First-principles data

## MgCdSi2As4 (I-4), Ni on Si's site
the study of a defect (r2SCAN, against HSE06's band edges) results
ΔEf of the defect at midgap under optimal growth conditions for its formation: 1.76 eV
ΔHf of the defect at EF = E_VBM + Eg/2 on its energetically preferred site, in its most favorable growth limit: 1.76 eV

## Sr5Si2N6 (P2_12_12_1)
DFT (r2SCAN) results
bulk modulus B0: 83 GPa

## KSrMnO4 (P2_12_12_1)
r2SCAN+U results
ρ: 3.86 g/cc
energy above the convex hull of competing phases: -15 meV atom⁻¹

## La7Ga16MoO36 (Cm)
DFT (r2SCAN) results
remark: the magnetic order is undecided
max. atomic moment: 1.55 μB
saturation magnetisation μ_0M_s: 0.05 T
FM stabilisation energy against the most favourable competing order: 0.0 meV per magnetic atom

## FeGaTeO6 (P-31c)
DFT (r2SCAN) results
direction-averaged CLTE at 300 K (full QHA with r2SCAN): 7.7 ppm/°C
degree of cancellation of the positive thermal expansivity contribution by negative-γ phonon modes at T = 300 K (r2SCAN meta-GGA): 0.00 %

## InMoO4 (Cmmm)
DFT (r2SCAN) results
ρ: 6.32 g/cc
energy above the convex hull of competing phases: 47 meV atom⁻¹
cohesive energy (E_coh): 5.19 eV atom⁻¹

## ZrIrAl (P-62m), (0001) surface
DFT (r2SCAN) results
surface energy: 2.01 J/m²

## MnCN2 (R-3m)
hybrid DFT (HSE06) results
calculated Eg: 3.26 eV
lab value: band gap 3.4 eV (powder, 295 K, N K-edge X-ray emission and absorption)